Simulation summary

Compound, Symmetry, System, Method, Remark, Result, lab value
Ni3N, P6_322, +1% [1-100] uniaxial strain, r2SCAN+rVV10, -, density of states within about 0.2 eV of the Fermi energy 0.569 states/eV per atom, -
Mo5Nb3, P4/mmm, -, SG4, -, density of states within about 0.2 eV of the Fermi energy 0.493 states/eV per atom, -
WIrCu, I4mm, -, r²SCAN, -, density of states within about 0.2 eV of the Fermi energy 0.600 states/eV per atom; mean Fermi velocity ⟨v_F⟩ 2.947 10⁵ m/s, -
InTi2N, R3m, ε_biax = -4.5% in the (11-20) plane, HLE17, -, density of states within about 0.2 eV of the Fermi energy 0.592 states/eV per atom; mean Fermi velocity ⟨v_F⟩ 2.447 10⁵ m/s, -
NiPt2Y, P4/mmm, -, MS2, -, density of states within about 0.2 eV of the Fermi energy 0.572 states/eV per atom; mean Fermi velocity ⟨v_F⟩ 3.592 10⁵ m/s; spin polarization near the Fermi level -66.49 %; largest atomic spin magnetic moment 0.529 Bohr magnetons, -
GaMnSc2, P4/mmm, -, r2SCAN+SOC, -, density of states within about 0.2 eV of the Fermi energy 0.798 states/eV per atom; largest atomic spin magnetic moment 3.788 Bohr magnetons; maximum magnitude of the site-projected orbital moment 0.006 Bohr magnetons, -
AuPdSb2, P-3m1, -, LDA, -, density of states within about 0.2 eV of the Fermi energy 0.426 states/eV per atom; mean Fermi velocity ⟨v_F⟩ 7.421 10⁵ m/s, -
Pb4HgSe2Te3, I4mm, -, r2SCAN+rVV10, -, density of states within about 0.2 eV of the Fermi energy 0.323 states/eV per atom, -
V6GeSi, Pm-3, at 6 GPa, GGA-PBEsol, -, density of states within about 0.2 eV of the Fermi energy 1.459 states/eV per atom, -
Co4Ga3Sn, R-3m, -, LDA, -, density of states within about 0.2 eV of the Fermi energy 0.650 states/eV per atom; spin polarization near the Fermi level 19.55 %; largest atomic spin magnetic moment 0.463 Bohr magnetons, -
InHf3O, Cmcm, ε_biax = +3% in the (001) plane, GGA-PBEsol, -, density of states within about 0.2 eV of the Fermi energy 0.524 states/eV per atom; strain energy 21.27 meV per atom; mean in-plane stress σ_∥ (positive = tensile) 5.885 GPa, -
Ag2Cu7, P-31m, [0001]–[1-100] shear strain: +3%, WC, doubtful, density of states within about 0.2 eV of the Fermi energy 0.261 states/eV per atom, -
Hg2Mg2Sr, I4/mmm, "(100)-plane biaxial strain: +2.4%, cell clamped out of plane", HISS, -, density of states within about 0.2 eV of the Fermi energy 0.497 states/eV per atom; strain energy 8.839 meV per atom; mean in-plane stress σ_∥ (positive = tensile) 2.049 GPa, -
IrY3, Cmcm, pressurized to 2 GPa, TM, -, density of states within about 0.2 eV of the Fermi energy 1.123 states/eV per atom, -
Ga4Zn5Au, R-3m, -, r2SCAN+SOC, -, density of states within about 0.2 eV of the Fermi energy 0.289 states/eV per atom, -
PdNiBaP4, I-4m2, -1% [100] uniaxial strain, r²SCAN, -, density of states within about 0.2 eV of the Fermi energy 0.339 states/eV per atom; strain energy -0.212 meV per atom; axial stress under uniaxial loading (tensile positive) 0.143 GPa, -
CrN, P63/mmc, -, r²SCAN, -, density of states within about 0.2 eV of the Fermi energy 0.675 states/eV per atom, -
Ru3Ti, I4/mmm, at the lattice parameters of TiAl3, TM, -, density of states within about 0.2 eV of the Fermi energy 1.336 states/eV per atom; mean Fermi velocity ⟨v_F⟩ 2.934 10⁵ m/s, -
NiFe2Mn, P4/mmm, ε_biax = -0.8% in the (001) plane, OFR2, doubtful, density of states within about 0.2 eV of the Fermi energy 0.931 states/eV per atom; mean Fermi velocity ⟨v_F⟩ 3.375 10⁵ m/s; spin polarization near the Fermi level 15.89 %; largest atomic spin magnetic moment 2.043 Bohr magnetons, -
Cr2V2C3, C2/m, -, GGA-PBEsol, -, density of states within about 0.2 eV of the Fermi energy 0.642 states/eV per atom, -
AlNb2V3, P4/mmm, -, MS2, -, density of states within about 0.2 eV of the Fermi energy 0.976 states/eV per atom, -
Cu2Al5, R-3m, "+1.6% biaxial strain in the (0001) plane, other dimensions held", GGA-PBEsol, -, density of states within about 0.2 eV of the Fermi energy 0.350 states/eV per atom; strain energy 4.777 meV per atom; mean in-plane stress σ_∥ (positive = tensile) 3.249 GPa, -
L12 AuCu3, Pm-3m, -, r²SCAN, -, density of states within about 0.2 eV of the Fermi energy 0.281 states/eV per atom; modulus of rigidity (Hill average) 51.34 GPa; aggregate Young's modulus Y (VRH) 139.2 GPa; single-crystal elastic constant C11 201.2 GPa; single-crystal elastic constant C12 140.7 GPa; single-crystal elastic constant C44 73.17 GPa, "C11 187 GPa (L1_2, single crystal, 298 K), C12 138.3 GPa (single crystal), C44 66.3 GPa (single crystal); AuCu3 (fcc, Fm-3m): Young's modulus 114.74 GPa (polycrystal)"
Mg2CuAl, P63/mmc, -, AM05, -, density of states within about 0.2 eV of the Fermi energy 0.311 states/eV per atom, -
hcp Fe, P6_3/mmc, [11-20]–[1-100] shear strain: +1.2%, MN12-SX, doubtful: the differences between the cells may be largely numerical noise or rounding, density of states within about 0.2 eV of the Fermi energy 0.724 states/eV per atom; mean Fermi velocity ⟨v_F⟩ 6.260 10⁵ m/s, -
Zr8V, I4/mmm, -, GGA-PBEsol, -, density of states within about 0.2 eV of the Fermi energy 1.556 states/eV per atom, -
GaMn6Ge, P4/mmm, -, r²SCAN, -, density of states within about 0.2 eV of the Fermi energy 0.663 states/eV per atom; spin polarization near the Fermi level -16.43 %; largest atomic spin magnetic moment 3.850 Bohr magnetons, -
Ni2Co2GeSi, P4mm, -, WC, -, density of states within about 0.2 eV of the Fermi energy 1.166 states/eV per atom; spin polarization near the Fermi level -37.73 %; largest atomic spin magnetic moment 0.367 Bohr magnetons, -
Pd2Se3, R-3m, -, rev-vdW-DF2, -, density of states within about 0.2 eV of the Fermi energy 0.352 states/eV per atom, -
HgO, P6_3mc, -, WC, -, density of states within about 0.2 eV of the Fermi energy 0.089 states/eV per atom, -
L12 AlNi3, -, -1.6% [111] uniaxial strain, GGA-PBEsol, -, density of states within about 0.2 eV of the Fermi energy 0.899 states/eV per atom; mean Fermi velocity ⟨v_F⟩ 2.378 10⁵ m/s; spin polarization near the Fermi level -35.98 %; largest atomic spin magnetic moment 0.249 Bohr magnetons; strain energy 3.180 meV per atom; axial stress under uniaxial loading (tensile positive) -5.857 GPa, "unstrained AlNi3 (cubic Cu3Au type (L1_2), Pm-3m): ordered moment 0.075 μB (for Ni, magnetisation)"
TaW4Cr4, I4/mmm, -, r2SCAN+rVV10, -, density of states within about 0.2 eV of the Fermi energy 0.492 states/eV per atom, -